Simulation summary

HfSnS4 [P-3m1] (+2.4% biaxial strain in the (0001) plane) was studied in PBE+D3(BJ), where its strain perpendicular to the (0001) plane equals -1.405 %.
trigonal InBSbAs [P3m1] was studied in PET-OMat-S (machine-learned potential), where its elastic stiffness coefficient c11 equals 116.8 GPa, its elastic stiffness coefficient c12 equals 38.86 GPa, its elastic stiffness coefficient c13 equals 31.94 GPa, its elastic stiffness coefficient c33 equals 54.50 GPa and its elastic stiffness coefficient c44 equals -13.27 GPa.
monoclinic GeSi2N4 [Pm] (+3% uniaxial strain parallel to [100]) was studied in SevenNet-0+D3(BJ) (machine-learned potential), where its E_strain equals 7.593 meV atom⁻¹ and its σ (uniaxial, tension positive) equals 7.483 GPa.
Within PBEsol, orthorhombic ScTaGa2 [Pmm2] is found to have a DOS near E_F (about ±0.2 eV) of 0.707 states/eV per atom and an average v_F of 3.079 10⁵ m/s.
hexagonal ZrN [P6_3/mmc] ((11-20) in-plane biaxial strain of -1.5%) was studied in LDA (remark: without LO-TO splitting), where its highest optical phonon frequency at Γ equals 691 cm⁻¹.
Within LDA, trigonal Nb2SSe2Te [P3m1] ((0001) in-plane biaxial strain of +0.5%) is found to have a DOS near E_F (about ±0.2 eV) of 0.967 states/eV per atom.
Ba4AlFeNb2O12 [Amm2] was studied in PBEsol+U, where its largest local spin magnetic moment μ_spin equals 4.220 μ_B.
A freestanding sheet of WS2 was studied in HSE06, where its valence band maximum below the vacuum level equals 6.1 eV.
Within r2SCAN+D3(BJ)-ATM, rutile GeO2 [P42/mnm] (at 5 GPa) is found to have a total (electronic + ionic) dielectric constant of 12. In experiments on GeO2 (P42/mnm) at ambient pressure, the static permittivity is 14.5 (single crystal, in the basal plane, infrared reflectance).
Within r²SCAN, trigonal GeSiCSn [P3m1] is found to have a DOS near E_F (about ±0.4 eV) of 0.143 states/eV per atom.
Within PBEsol, orthorhombic AgBF4 [Cmcm] is found to have a volume of 13 Å^3/atom. In the lab, AgBF4 (Pnma) shows a volume of 12.09 Å³/atom (diffraction).
wurtzite BeS [P6_3mc] was studied in PBE, where its m_h* (harmonic average over directions) equals 0.587 mₑ.